Computed values

Crystal  Case  observed  Functional  Volume [Å³/atom]
zincblende MgTe  -1.2% uniaxial strain along [001]  unstrained MgTe (P63mc): volume = 32.42 Å³/atom (diffraction)  DFT (PBEsol)  33.3